Simulation summary

Measurements on unstrained Cu2ZnSiTe4 (stannite, I-42m) find a band gap of 1.47 eV (300 K, direct).
Task: estimate the B3LYP result for stannite Cu2ZnSiTe4 (+3% (110) biaxial strain, out-of-plane dimension fixed) (remark: doubtful: the k-points may have missed a band edge, or a crossing of bands).
Answer: theoretical VBM–CBM gap 1.18 eV

Q: What does HSE give for FeZn13 in C2/m, monoclinic (+2.4% (001) biaxial strain, out-of-plane dimension fixed)?
A: The theoretical VBM–CBM gap is 0.00 eV.

Task: estimate the LDA result for HfW2CrN2 in P4mm, tetragonal.
Answer: theoretical VBM–CBM gap 0.00 eV

Task: estimate the HSE result for TiSTe in P2/m.
Answer: theoretical VBM–CBM gap 0.00 eV

Task: estimate the HSE result for CdMgSTe in I-4m2, tetragonal (at 2 GPa).
Answer: theoretical VBM–CBM gap 0.00 eV

Task: estimate the GLLB-SC result for K2LiGaF6 in Fm-3m, cubic (at 5 GPa).
Answer: theoretical VBM–CBM gap 11.38 eV

Task: estimate the GGA-PBEsol result for CaNb2S6 in C2/m, monoclinic.
Answer: theoretical VBM–CBM gap 0.80 eV

Q: What does r²SCAN+D3(BJ) give for NbMoWSSe5 in Cm, monoclinic (+3.6% (001) biaxial strain, out-of-plane dimension fixed)?
A: The theoretical VBM–CBM gap is 0.00 eV.

Task: estimate the HSE result for CdAl2SnO6 in P-3m1, trigonal.
Answer: theoretical VBM–CBM gap 0.40 eV

Q: What does HSE give for Cd5Zn2Se7 in R3m?
A: The theoretical VBM–CBM gap is 1.57 eV.

Q: What does DD-r²SCANH give for La4PtO8 in Cmmm, orthorhombic?
A: The theoretical VBM–CBM gap is 3.86 eV.

Task: estimate the HSE result for CsNaMgPb in Ama2, orthorhombic.
Answer: theoretical VBM–CBM gap 0.00 eV

Q: What does sX-LDA give for Ti2WS2Se4 in P3m1, trigonal (remark: doubtful: so small a gap may close between the k-points)?
A: The theoretical VBM–CBM gap is 0.08 eV.

Q: What does r²SCAN give for NiAg4Cu3 in C2/m, monoclinic?
A: The theoretical VBM–CBM gap is 0.00 eV.

Q: What does r²SCAN+SOC give for Ag4Ba2SrCaBi4 in C2/m, monoclinic?
A: The theoretical VBM–CBM gap is 0.00 eV.

Task: estimate the GW (G₀W₀@r²SCAN) result for Hf2RuPdAs2 in I-42d, tetragonal.
Answer: theoretical VBM–CBM gap 0.72 eV

Q: What does HSE06@PBE give for ordered GeS0.5Te0.5 in R3m, rhombohedral?
A: The theoretical VBM–CBM gap is 0.51 eV.

Q: What does HSE give for Ti4GaSn in P-6m2, hexagonal ((0001) biaxial strain, ε = +1%)?
A: The theoretical VBM–CBM gap is 0.00 eV.

Q: What does HSE give for SbAuF6 in Fm-3m, cubic?
A: The theoretical VBM–CBM gap is 1.85 eV.

Task: estimate the DD-RSH-CAM result for PtF4 in I41md, tetragonal.
Answer: theoretical VBM–CBM gap 5.42 eV

Q: What does GW (G₀W₀@HSE06) give for YInPb2O7 in Imma, orthorhombic?
A: The theoretical VBM–CBM gap is 1.64 eV.

Task: estimate the r²SCAN0 result for Cu3Al2InSe6 in C2.
Answer: theoretical VBM–CBM gap 2.53 eV

Task: estimate the HSE result for Pb2Sc2O5 in C2/m.
Answer: theoretical VBM–CBM gap 3.14 eV

Q: What does r²SCAN give for La2InO2 in I4/mmm, tetragonal (same cell size and shape as La2BiO2)?
A: The theoretical VBM–CBM gap is 0.00 eV.

Task: estimate the GW (G₀W₀@r²SCAN) result for Ag4HgGe2O7 in Cc.
Answer: theoretical VBM–CBM gap 0.71 eV

Task: estimate the r²SCAN result for SrMg2Ti2O7 in P1.
Answer: theoretical VBM–CBM gap 2.38 eV

When Mg3V2O8 (Cmce) is measured, the optical gap is 3.85 eV (fundamental absorption boundary, optical absorption).
Task: estimate the DD-PBE0 result for Mg3V2O8 in Cmce.
Answer: theoretical VBM–CBM gap 5.80 eV

Task: estimate the vdW-DF-cx result for ReIr3 in P63/mmc, hexagonal.
Answer: theoretical VBM–CBM gap 0.00 eV

Q: What does HSE give for ordered Sn0.5625Si0.4375 in P3m1, trigonal (at 2 GPa)?
A: The theoretical VBM–CBM gap is 0.00 eV.

As measured, AsSb (R3m) has a band gap of 0 eV (metallic, no gap).
Q: What does LDA give for AsSb in P63mc, hexagonal?
A: The theoretical VBM–CBM gap is 0.00 eV.

Task: estimate the evGW0@r²SCAN result for La2ScInO6 in P21/c, monoclinic (at 6 GPa).
Answer: theoretical VBM–CBM gap 6.25 eV

Task: estimate the HSE12 result for LaCuPb in P63mc, hexagonal (same cell size and shape as DyCuPb).
Answer: theoretical VBM–CBM gap 0.00 eV